Computed values

According to DFT-LDA, tetragonal SnPbSe2 (P4/mmm, tetragonal) (remark: doubtful) has an elastic constant C44 of 20.94 GPa, a Poisson's ratio (Hill average) of 0.251, a longitudinal speed of sound in a polycrystal of 3.737 km/s, a transverse speed of sound in a polycrystal of 2.155 km/s and an elastic Debye temperature of 239.2 K. According to Stillinger-Weber (force field), rhombohedral Hg3Cd2Se3Te2 (R3m, rhombohedral) has an elastic constant C44 of 17.79 GPa, a Poisson's ratio (Hill average) of 0.320, a longitudinal speed of sound in a polycrystal of 3.184 km/s, a transverse speed of sound in a polycrystal of 1.640 km/s and an elastic Debye temperature of 175.4 K. At the EAM (force field) level, MoCo8Ni (P3m1) shows an elastic constant C44 of 40.77 GPa. In the lab, Au (Fm-3m) shows a C44 of 42 GPa (fcc), a Poisson's ratio of 0.42 (hard drawn), a longitudinal speed of sound of 3240 m/s (293 K, hard drawn), a transverse speed of sound of 1200 m/s (293 K, hard drawn) and a Debye temperature of 162.3 K (compiled low-temperature limit). According to DFT-LDA, Au (Fm-3m) has an elastic constant C44 of 38.11 GPa, a Poisson's ratio (Hill average) of 0.439, a longitudinal speed of sound in a polycrystal of 3.419 km/s, a transverse speed of sound in a polycrystal of 1.132 km/s and an elastic Debye temperature of 150.5 K. At the PET-OMat-S (machine-learned potential) level, rhombohedral Sn3Ge7 (R3m, rhombohedral) shows an elastic constant C44 of 24.94 GPa, a Poisson's ratio (Hill average) of 0.258, a Vickers hardness (empirical estimate) of 4.070 GPa, a longitudinal speed of sound in a polycrystal of 3.995 km/s, a transverse speed of sound in a polycrystal of 2.281 km/s and an elastic Debye temperature of 249.4 K. At the MACE-MPA-0 (machine-learned potential) level, rhombohedral AlTiBi2O6 (R3, rhombohedral) shows an elastic constant C44 of 40.04 GPa, a Poisson's ratio (Hill average) of 0.334, a longitudinal speed of sound in a polycrystal of 4.590 km/s, a transverse speed of sound in a polycrystal of 2.292 km/s and an elastic Debye temperature of 333.8 K. At the PET-OMat-S (machine-learned potential) level, tetragonal NbHfCN (P4/mmm, tetragonal) shows an elastic constant C44 of 144.8 GPa, a Poisson's ratio (Hill average) of 0.237, a longitudinal speed of sound in a polycrystal of 6.771 km/s, a transverse speed of sound in a polycrystal of 3.973 km/s and an elastic Debye temperature of 577.8 K. At the PET-OMat-S+D3(BJ) (machine-learned potential) level, VSnS4 (P3m1) shows an elastic constant C44 of 7.19 GPa and a Poisson's ratio (Hill average) of 0.272. According to MACE-MPA-0 (machine-learned potential), tetragonal Al2FeLa3O9 (P4/mmm, tetragonal) has an elastic constant C44 of 119.0 GPa, a Poisson's ratio (Hill average) of 0.252, a longitudinal speed of sound in a polycrystal of 7.186 km/s, a transverse speed of sound in a polycrystal of 4.136 km/s and an elastic Debye temperature of 606.4 K. At the SevenNet-0 (machine-learned potential) level, NbRuCoAl (P4mm) (remark: doubtful: it relaxed to a cell whose proportions differ from the given one's by over 8%) shows an elastic constant C44 of 32.90 GPa, a Poisson's ratio (Hill average) of 0.421, a longitudinal speed of sound in a polycrystal of 5.559 km/s, a transverse speed of sound in a polycrystal of 2.055 km/s and an elastic Debye temperature of 289.0 K. At the DFT (PBEsol) level, MgGeNBi (P3m1) shows an elastic constant C44 of -1.51 GPa. At the GFN1-xTB (tight binding) level, simple cubic Si (pressure: 10 GPa) shows an elastic constant C44 of 51.94 GPa.